Simulation summary

GGA-PBE predicts that Au$_2$PbPSb (Amm2) (+4.5% (001) biaxial strain) has a V/N of 28.1 Å³ per atom.
PET-OMat-S+D3(BJ) (machine-learned potential) predicts that CdGa$_2$O$_4$ (cadmium gallium oxide) (I-4) (4 GPa) has a V/N of 13.7 Å³ per atom.
CHGNet 0.3.0 (machine-learned potential) predicts that CuSn$_4$ (Ccce) (-2% (001) biaxial strain) has a V/N of 24.5 Å³ per atom.
r²SCAN predicts that SrTi$_2$HfO$_6$ (P4/mmm) has a V/N of 11.5 Å³ per atom.
GGA-PBEsol gives MnFePd3Ni3 (P-4m2) (-1% biaxial strain in the (001) plane) a V/N of 12.4 Å³ per atom.
LDA predicts that GaBAsSb (R3m) (at 5 GPa) has a V/N of 17.9 Å³ per atom.
PET-MAD-S 1.6 (machine-learned potential) predicts that Ga5PAs4 (I-4m2) has a V/N of 22.3 Å³ per atom.
As measured, SnS (Fm-3m) has a volume of 24.39 Å³/atom (diffraction). GGA-PBE gives rock-salt tin(II) sulfide (Fm-3m) a V/N of 24.8 Å³ per atom.
GGA-PBE gives GaAlNP (Pm) a V/N of 15.7 Å³ per atom.
PET-OMat-S (machine-learned potential) predicts that ZrTiSi$_4$ (F222) has a V/N of 15.5 Å³ per atom.
MACE-MPA-0 (machine-learned potential) predicts that Sr2LaNbO6 (I4/m) has a V/N of 15.6 Å³ per atom.
GGA-PBE gives SnGe2Se3 (P3m1) a V/N of 25.1 Å³ per atom.
Stillinger-Weber (force field) predicts that Cd$_2$STe (P-4m2) has a V/N of 29.1 Å³ per atom.
When SiO2 (P3221) is measured, the volume is 12.54 Å³/atom (diffraction). RPBE predicts that SiO2 (I41/amd) has a V/N of 9.0 Å³ per atom.
GGA-PBE predicts that Mn$_3$OsSi$_3$ (Pnma) has a V/N of 13.6 Å³ per atom.
GGA-PBEsol predicts that CaAl2ZrO6 (P4/mmm) has a V/N of 9.7 Å³ per atom.
PET-OMAD-S (machine-learned potential) gives Mg3N2O8 (P21/c) a V/N of 10.5 Å³ per atom.
PET-OMAD-S (machine-learned potential) gives MoReS$_2$Te$_2$ (Imm2) (+2.4% (001) biaxial strain) a V/N of 21.7 Å³ per atom.
r²SCAN gives Ta$_3$Nb$_3$C$_4$ (P3m1) a V/N of 13.3 Å³ per atom.
SevenNet-l3i5 (machine-learned potential) predicts that Ni4GeSi (P-6m2) has a V/N of 11.4 Å³ per atom.
In the lab, NiAsSe (P213) shows a volume of 16.66 Å³/atom (diffraction). rSCAN predicts that NiAsSe (P2$_1$3) has a V/N of 16.6 Å³ per atom.
MACE-MPA-0 (machine-learned potential) gives Li$_2$BiNbO$_6$ (Amm2) a V/N of 15.5 Å³ per atom.
PET-MAD-S 1.6 (machine-learned potential) gives Hf5SiN8 (I-4) (at 4 GPa) a V/N of 12.4 Å³ per atom.
In the lab, Fe3Pd (Pm-3m) shows a volume of 13.91 Å³/atom (diffraction). GGA-PBEsol gives Fe$_3$Pd (C2/m) a V/N of 12.3 Å³ per atom.
Experiment gives KTaO3 (Pm-3m) a volume of 12.69 Å³/atom (298 K, diffraction). MACE-MPA-0 (machine-learned potential) gives cubic perovskite potassium tantalum oxide a V/N of 13.1 Å³ per atom.
LDA predicts that Pb$_4$S$_3$Te (P1) has a V/N of 27.1 Å³ per atom.
GGA-PBE gives Mg$_3$Al$_2$N$_4$ (C2/c) (uniaxial strain ∥ [001]: +3%) a V/N of 11.3 Å³ per atom.
MACE-MPA-0 (machine-learned potential) gives SrCaNb$_2$O$_6$ (P4/mmm) a V/N of 13.4 Å³ per atom.
In experiments on C (P63/mmc), the volume is 5.66 Å³/atom (diffraction). SCAN gives hexagonal diamond (carbon) a V/N of 5.6 Å³ per atom.
As measured, unstrained BiSCl (Pnma) has a volume of 25.33 Å³/atom (diffraction). PBE+D3(BJ) gives demicheleite-(Cl) (bismuth sulfide chloride) (Pnma) (uniaxial strain ∥ [010]: +2%) a V/N of 25.3 Å³ per atom.
In the lab, unstrained NaS (R-3m) shows a volume of 26.23 Å³/atom (diffraction). GGA-PBEsol gives alpha-disodium disulfide (uniaxial strain ∥ [11-20]: +1%) a V/N of 22.0 Å³ per atom.
GGA-PBEsol predicts that ScHfZr$_3$AlN$_2$ (P3m1) has a V/N of 16.8 Å³ per atom.